cadmium gallium oxide (Cd2Ga2O5) (space group R3m), lattice fixed to that of Cd2In2O5 by LAK -> computed energy band gap 0.34 eV
Zr-Co-Zn compound ZrCoZn (space group Cmcm), -1.6% uniaxial strain parallel to [001] by hybrid DFT (HSE06) -> computed energy band gap 0.00 eV
AlBN2 (space group Pmn21), (100) plane strained biaxially by +1% by AK13 -> computed energy band gap 5.38 eV
Na2GeBr2Cl2 (space group Cmmm), +3% uniaxial strain parallel to [010] by hybrid DFT (HSE06) -> computed energy band gap 3.68 eV
Cr-Ir compound CrIr2 (space group Fmmm) by hybrid DFT (HSE06) -> computed energy band gap 0.00 eV
cadmium zinc selenide (Cd2ZnSe3) (space group Cc) by DD-PBE0 -> computed energy band gap 1.63 eV [expt.: Cd2ZnSe3 (alloy, P63mc): band gap 1.99 eV (295 K, photoluminescence)]
Rb2PtSe2 (space group Immm), on the lattice of Rb2PtS2 by DD-RSH-CAM -> computed energy band gap 2.75 eV
Au-Ag-In-Sn compound Au2AgIn2Sn (space group P-4m2), -2.25% (001) biaxial strain, out-of-plane dimension fixed by DFT-PBEsol -> computed energy band gap 0.00 eV